| formula | symmetry | case | lab value | theory | remark | highest phonon wavenumber at q = 0 (without LO–TO splitting) [cm⁻¹] |
|---|---|---|---|---|---|---|
| tetragonal Sc-Ag-Zn compound Sc3Ag2Zn | P4/mmm | cell parameters taken from Sc3Cu2Zn | - | DFT (PBEsol) | without LO-TO splitting | 247 |
| cubic Ir-Cd compound IrCd2 | Fm-3m | - | - | DFT (PBEsol) | without LO-TO splitting | 148 |
| rhombohedral ordered Cd0.2Zn0.8Se0.2Te0.8 | R3m | +2.4% (10-10) biaxial strain | - | DFT (PBEsol) | without LO-TO splitting | 209 |
| cubic Ti-Rh-Al compound TiRh2Al | Fm-3m | - | - | MACE-MPA-0 (machine-learned potential) | without LO-TO splitting | 288 |
| ZrVNbN3 | P3m1 | on the lattice of ZrTiNbN3 | - | DFT (PBEsol) | without LO-TO splitting | 542 |
| tetragonal ordered Cd0.5Hg0.25Zn0.25Se | P-4m2 | - | - | GAM | without LO-TO splitting | 180 |
| tetragonal La-Ti-Zn compound LaTi2Zn4 | I4/mmm | - | - | DFT (PBEsol) | without LO-TO splitting | 286 |
| orthorhombic gallium aluminum phosphide GaAl2P3 | Cmc21 | - | - | DFT (r2SCAN) | without LO-TO splitting | 451 |
| orthorhombic Ti-Ta-Re compound TiTaRe2 | Pmmm | - | - | SevenNet-l3i5 (machine-learned potential) | without LO-TO splitting | 241 |
| trigonal lithium strontium selenide Li2SrSe2 | P-3m1 | - | - | PET-OMat-S (machine-learned potential) | without LO-TO splitting | 344 |
| trigonal ordered In0.5Ga0.5As0.75Sb0.25 | P3m1 | under 0.5 GPa pressure | - | DFT (r2SCAN) | without LO-TO splitting | 253 |
| trigonal CaBePH | P3m1 | - | - | HSEsol | without LO-TO splitting | 1442 |
| tetragonal calcium scandium oxide Ca3Sc2O6 | I4/mmm | - | - | hybrid DFT (HSE06) | without LO-TO splitting | 727 |
| monoclinic LaSeO3Cl | P21/m | - | - | SevenNet-l3i5+D3(BJ) (machine-learned potential) | without LO-TO splitting | 814 |
| orthorhombic Cu2GeS2Te | Imm2 | [010] axis strained uniaxially by -2% | - | SevenNet-l3i5 (machine-learned potential) | without LO-TO splitting | 330 |
| rhombohedral lithium radium antimonide Li4RaSb2 | R-3m | +1% (0001) biaxial strain, out-of-plane dimension fixed | - | HSEsol | without LO-TO splitting | 355 |
| cubic scandium palladium arsenide ScPdAs | F-43m | - | - | PET-OMat-S (machine-learned potential) | without LO-TO splitting | 224 |
| Ag2CdSnS3Se | Cm | - | - | PET-MAD-S 1.6 (machine-learned potential) | without LO-TO splitting | 319 |
| monoclinic Ca-Cu-Sn compound CaCu2Sn2 | C2/m | [001] axis strained uniaxially by -1.5% | - | DFT (PBEsol) | without LO-TO splitting | 227 |
| BaMg4Ge2Si | P4/mmm | - | - | hybrid DFT (HSE06) | without LO-TO splitting | 317 |
| monoclinic silver arsenide Ag3As11 | Cm | +2% (001) biaxial strain, out-of-plane dimension fixed | - | DFT (r2SCAN) | without LO-TO splitting | 263 |
| HfZr2Co3Zn3In3 | Imm2 | +0.5% biaxial strain in the (001) plane | - | PET-MAD-S 1.6 (machine-learned potential) | without LO-TO splitting | 227 |
| AgAlO2 | P63/mmc | +2.25% uniaxial strain along [1-100] | unstrained AgAlO2 (3-layer polytype, R-3m): highest zone-centre phonon 711 cm⁻¹ (powder, Raman) | DFT (r2SCAN) | without LO-TO splitting | 798 |
| monoclinic KSbSe2 | C2/c | - | - | DFT (PBEsol) | without LO-TO splitting | 211 |
| tetragonal sodium gallium oxide NaGaO2 | I-42d | -3% (100) biaxial strain | - | DFT (r2SCAN) | without LO-TO splitting | 749 |
| tetragonal Ag2CuAsS4 | I-4 | - | - | DFT (r2SCAN) | without LO-TO splitting | 349 |
| tetragonal magnesium copper silicide Mg4CuSi | I422 | - | - | hybrid DFT (HSE06) | without LO-TO splitting | 298 |
| orthorhombic ordered Rb0.5Li0.5HI2 | I222 | - | - | hybrid DFT (HSE06) | without LO-TO splitting | 699 |
| monoclinic Sr-Au-In compound Sr2AuIn3 | Cm | - | - | DFT (PBEsol) | without LO-TO splitting | 150 |
| orthorhombic ordered ZnSe0.2Te0.8 | Imm2 | - | - | Stillinger-Weber (force field) | without LO-TO splitting | 306 |
| trigonal ordered Hg0.2Zn0.8Te | P3m1 | - | - | Stillinger-Weber (force field) | without LO-TO splitting | 276 |
| tetragonal copper gallium oxide CuGaO2 | I-42d | - | CuGaO2 (rhombohedral delafossite, R-3m): highest zone-centre phonon 729 cm⁻¹ (Raman spectroscopy) | PET-OMAD-S (machine-learned potential) | without LO-TO splitting | 637 |